## SrCaLa4In2N2 (space group I4/mmm)
optB86b-vdW results
average volume per atom: 26.3 Å3/atom

## MgPb2SnS4 (space group P2/m), -1.2% uniaxial strain along [100]
SCAN+rVV10 results
average volume per atom: 23.4 Å3/atom

## Cu₃VS₃Se (space group R3m, No. 160), uniaxial strain ∥ [112̄0]: +0.75%
WC results
average volume per atom: 19.8 Å3/atom

## BaCu2Al (space group R-3m), +1.5% uniaxial strain along [0001]
HSE06 results
average volume per atom: 23.9 Å3/atom

## CuAu₃I₄ (space group P4̄3m, No. 215)
PET-OMAD-S+D3(BJ) (machine-learned potential) results
average volume per atom: 29.7 Å3/atom

## AlGaTe₃ (space group Cc, No. 9), +1% (100) biaxial strain
HSE06 results
average volume per atom: 33.0 Å3/atom

## GaAsO₃ (space group R3m, No. 160)
LDA results
average volume per atom: 12.2 Å3/atom

## Ge5Si3 (space group R3m), +1.2% uniaxial strain along [11-20]
GFN1-xTB (tight binding) results
average volume per atom: 23.6 Å3/atom

## rutile stannic oxide (space group P4₂/mnm, No. 136)
PET-OMat-S (machine-learned potential) results
average volume per atom: 12.6 Å3/atom
measured: volume 11.92 Å³/atom (diffraction)

## AlBN₂ (space group P3m1, No. 156)
PET-MAD-S 1.6 (machine-learned potential) results
average volume per atom: 8.2 Å3/atom

## fcc calcium (space group Fm3̄m, No. 225), uniaxial strain ∥ [111]: +3%
MEAM (force field) results
average volume per atom: 44.1 Å3/atom
measured: unstrained Ca (Fm-3m): volume 43.93 Å³/atom (298 K, diffraction)

## BeZnSi₂Sb₄ (space group I4̄, No. 82)
SCAN0 results
average volume per atom: 25.4 Å3/atom

## N (space group Immm), at 4.5 GPa
r2SCAN+D3(BJ) results
average volume per atom: 13.9 Å3/atom

## arsenopyrite-type iridium pernitride, +2.4% (010) biaxial strain
PBEsol results
average volume per atom: 9.4 Å3/atom

## LuTi₂Ga₄ (space group I4/mmm, No. 139), uniaxial strain ∥ [001]: +2.4%
HSE06 results
average volume per atom: 17.5 Å3/atom

## HfZr₅N₂ (space group C2, No. 5)
r2SCAN results
average volume per atom: 18.2 Å3/atom

## CuNi₂AuN (space group P4/mmm, No. 123)
HSE06 results
average volume per atom: 11.2 Å3/atom

## PdCu₃ (space group P6₃/mmc, No. 194)
PBEsol results
average volume per atom: 12.2 Å3/atom
measured: PdCu3 (P4/mmm): volume 12.50 Å³/atom (diffraction)

## CoNiW2Sb4 (space group P-3m1)
rMS-RPBEl results
average volume per atom: 18.3 Å3/atom

## BeZnSe2 (space group Pmc21)
PET-OMAD-S+D3(BJ) (machine-learned potential) results
average volume per atom: 18.9 Å3/atom

## 2H-silicon carbide, uniaxial strain ∥ [0001]: -1.5%
AM05 results
average volume per atom: 10.2 Å3/atom
measured: unstrained SiC (P63mc): volume 10.34 Å³/atom (diffraction)

## mercury(II) cyanamide (space group P2₁/c, No. 14)
r2SCAN+rVV10 results
average volume per atom: 15.0 Å3/atom
measured: volume 15.25 Å³/atom (diffraction)

## YLaInSn (space group F4̄3m, No. 216)
BEEF-vdW results
average volume per atom: 29.3 Å3/atom

## Sc4BSe3 (space group Cmmm)
PBEsol results
average volume per atom: 18.5 Å3/atom